First-principles data

Task: estimate the PBEsol result for CaGa2N4Si (I-42m, No. 121).
Answer: mean long-wavelength refractive index 2.411 and refractive index difference ne − no -0.041

Q: What does PET-OMAD-S (machine-learned potential) give for Hg2SeTe2Zn (Imm2, No. 44) (-1.2% uniaxial deformation along [100])?
A: The cell volume per atom is 30 Å³/atom.

Q: What does MACE-MPA-0+D3(BJ) (machine-learned potential) give for SSb4Se4Te (P2/m, No. 10) ((001) in-plane biaxial strain of -1%)?
A: The lowest optical phonon frequency at Γ (imaginary shown as negative) is 43.44 cm^-1.

Q: What does rigid-ion Morse (force field) give for Zn2SnO4 (I-42m) (remark: without LO-TO splitting)?
A: The maximum zone-center phonon frequency (no LO-TO splitting) is 753 cm^-1.
When Zn2SnO4 (inverse spinel, Fd-3m) is measured, the highest zone-centre phonon is 667 cm⁻¹ (ceramic, 300 K, Raman spectroscopy).